{"compound": "alpha-quartz SiO2", "space_group": "P3121", "method": "non-SCC DFTB (tight binding)", "volume [Å³/atom]": 12.3, "experiment": "volume 12.55 Å³/atom (diffraction)"}
{"compound": "NbCo5O8 (niobium cobalt oxide)", "space_group": "R-3m", "method": "PBE+U", "magnetic moment [μB/atom]": 0.14}